Simulation summary

Mg₄AsBr₃Cl₂ (P-62m, hexagonal); r2SCAN; V/N: 26.4 Å^3/atom
Mg₂Hg₂Se₂TeS (Pm, monoclinic); PET-OMat-S (machine-learned potential); V/N: 29.3 Å^3/atom
PbSiGe2 (Cm); LDA; V/N: 24.5 Å^3/atom
hexagonal close-packed Zr; revPBE; V/N: 23.8 Å^3/atom [experiment: volume 23.28 Å³/atom (diffraction)]
NiAs-type CrTe; PET-OMat-S (machine-learned potential); V/N: 23.3 Å^3/atom [experiment: volume 21.31 Å³/atom (diffraction)]
PbSnI6 (R3); PBE+D3; V/N: 43.7 Å^3/atom
c-BN; revPBE; V/N: 6.0 Å^3/atom [experiment: volume 5.91 Å³/atom (diffraction)]
SnSiC₂ (P6₃mc, hexagonal); PBE; V/N: 13.4 Å^3/atom